Simulation summary

HSE06 gives the Ga<sub>Hg</sub> defect in Mg<sub>3</sub>HgTe<sub>4</sub> (space group P-43m) (1 in every 4 substituted) a calculated max. energy gap near E<sub>F</sub> of 1.346 eV, a total spin moment per cell of 1 Bohr magnetons and a highest spin magnetic moment among all atomic sites of 0.157 Bohr magnetons.
LDA predicts that a sheet of Hf2TiS5Se has a calculated max. energy gap near E<sub>F</sub> of 0.471 eV and a calculated energy gap between occupied and unoccupied states of 0.471 eV.
r2SCAN gives a neutral Mg vacancy in Mg6NiO8 (space group Fm-3m) (30-atom cell) a calculated max. energy gap near E<sub>F</sub> of 1.443 eV and a calculated energy gap between occupied and unoccupied states of 0.000 eV.
HSE06 gives Ti substituting for Nb (site 1 of 2) in Nb3Ni5Sb5 (space group C2) (1 in 6) a calculated max. energy gap near E<sub>F</sub> of 0.615 eV and a calculated energy gap between occupied and unoccupied states of 0.000 eV.
HSE06+D3(BJ) gives ZrS3 (space group P21/m) a calculated max. energy gap near E<sub>F</sub> of 1.985 eV and a calculated energy gap between occupied and unoccupied states of 1.985 eV. Experiment gives ZrS3 (P21/m) a band gap of 2.0 eV (roughly, at an unstated temperature).
HSE06 predicts that the neutral Cd<sub>i</sub> defect in Mg<sub>2</sub>CdZnSe<sub>4</sub> (space group Cm) (cell size N<sub>atoms</sub> = 32) has a calculated max. energy gap near E<sub>F</sub> of 0.985 eV and a calculated energy gap between occupied and unoccupied states of 0.759 eV.
DD-PBE0 predicts that the neutral Ar<sub>i</sub> defect in LiAgCl<sub>2</sub> (space group P-4m2) (cell size N<sub>atoms</sub> = 32) has a calculated max. energy gap near E<sub>F</sub> of 5.523 eV and a calculated energy gap between occupied and unoccupied states of 5.523 eV.
mTASK gives the neutral V<sub>Te</sub> defect in MgCd<sub>2</sub>S<sub>2</sub>Te (space group P3m1) (cell size N<sub>atoms</sub> = 24) a calculated max. energy gap near E<sub>F</sub> of 1.624 eV and a calculated energy gap between occupied and unoccupied states of 1.624 eV.
HSE06 gives the N<sub>P</sub> defect in InGa<sub>3</sub>P<sub>2</sub>As<sub>2</sub> (space group P-4m2) (1 in every 8 substituted) a calculated max. energy gap near E<sub>F</sub> of 0.863 eV and a calculated energy gap between occupied and unoccupied states of 0.863 eV.
PBE0 predicts that the Mn<sub>Cr</sub> defect (site 2 of 2) in CaCr<sub>2</sub>Se<sub>4</sub> (space group P2/m) (1 in every 8 substituted) has a calculated max. energy gap near E<sub>F</sub> of 0.663 eV, a total spin moment per cell of 25 Bohr magnetons and a highest spin magnetic moment among all atomic sites of 4.127 Bohr magnetons.
HSE06 gives KZnAs (space group P-6m2) a calculated max. energy gap near E<sub>F</sub> of 1.066 eV and a calculated energy gap between occupied and unoccupied states of 1.066 eV.
GW (G₀W₀@r²SCAN) gives P substituting for N (site 7 of 7) in Ga3Al4N7 (space group R3m) (3.57% P) a calculated max. energy gap near E<sub>F</sub> of 2.734 eV and a calculated energy gap between occupied and unoccupied states of 2.734 eV.
TASK gives Sr<sub>2</sub>AuSb (space group Fm-3m) a calculated max. energy gap near E<sub>F</sub> of 1.374 eV and a calculated energy gap between occupied and unoccupied states of 1.374 eV.
SCAN0 gives the neutral V<sub>O</sub> defect (next to 3 Ga and 1 In) in In<sub>2</sub>Ga<sub>2</sub>SnO<sub>8</sub> (space group C2/m) (cell size N<sub>atoms</sub> = 39) a calculated max. energy gap near E<sub>F</sub> of 2.723 eV and a calculated energy gap between occupied and unoccupied states of 2.723 eV.
HSE06 predicts that chalcopyrite ZnSnN2 (space group I-42d) has a calculated max. energy gap near E<sub>F</sub> of 1.204 eV and a calculated energy gap between occupied and unoccupied states of 1.204 eV.
optB86b-vdW gives the neutral O<sub>i</sub> defect in Al<sub>3</sub>PSb<sub>2</sub> (space group Pm) (cell size N<sub>atoms</sub> = 48) a calculated max. energy gap near E<sub>F</sub> of 0.882 eV and a calculated energy gap between occupied and unoccupied states of 0.882 eV.